Formula	Space group	measured	Theory	Remark	Result
fergusonite lanthanum niobate	-	band gap 4.35 eV (monoclinic fergusonite, powder, UV-vis diffuse reflectance)	DFT (PBEsol)	doubtful: the cell's symmetry or starting geometry may have kept it from a lower structure	calculated band gap 4.13 eV
tetragonal Co$_2$PtNi$_2$Al$_5$ intermetallic	I4mm	-	mBEEF	-	density of states within about 0.4 eV of the Fermi level 0.305 states/eV per atom; spin polarisation near the Fermi level 5.75 %; largest spin moment on one atom 1.113 μB
monoclinic tantalum hafnium vanadium carbide (Ta$_2$HfVC$_3$)	Cm	-	PET-OMat-S (machine-learned potential)	without LO-TO splitting	highest zone-center phonon 720 cm⁻¹
monoclinic C$_6$H$_4$INO	P2$_1$	-	DD-PBE0	-	calculated band gap 2.54 eV